GaAs(110) slab, 12.1 Å slab
functional: WC
calculated energy gap: 0.96 eV
experiment: bulk GaAs (zincblende, F-43m): band gap 1.43 eV

4H-SiC [P63mc], (10-10) surface, 8.0 Å film, hydrogen-capped
functional: PBE0@PBE
calculated energy gap: 4.42 eV
experiment: bulk SiC (4H, P63mc): band gap 3.26 eV (below 5 K)

MgGeTi2O6, sheet
functional: PBE
calculated energy gap: 2.54 eV

D022 VAl3(100) slab, 7.5 Å slab
functional: PBE
calculated energy gap: 0.00 eV

NaLaS2(110) slab [I41/amd], 4.1 Å slab
functional: PBEsol
calculated energy gap: 2.90 eV

In, film with its surfaces parallel to the (001) planes, around 7 angstroms thick, outermost indium swapped out for tin
functional: PBEsol
calculated energy gap: 0.00 eV

Ge6SnSi [Pm]
functional: r2SCAN
calculated energy gap: 0.00 eV

PtZnGa8(010) slab [C222], 11.5 Å slab
functional: PBE
calculated energy gap: 0.00 eV

cubic SrSi2
functional: WC
calculated energy gap: 0.00 eV
experiment: band gap 0.04 eV (polycrystal, electrical transport)

rock-salt SrS [Fm-3m]
functional: GW (G0W0 from PBE)
calculated energy gap: 3.91 eV
experiment: band gap 4.3 eV (rock salt, indirect)

MoSeS [Pm]
functional: HSE06@PBE
calculated energy gap: 1.16 eV
experiment: MoSeS (P3m1): optical gap 1.78 eV (film, 1 layer, 0 K, photoluminescence of the neutral exciton)

GeSb2Te4 [R3m]
functional: HSE06
calculated energy gap: 0.43 eV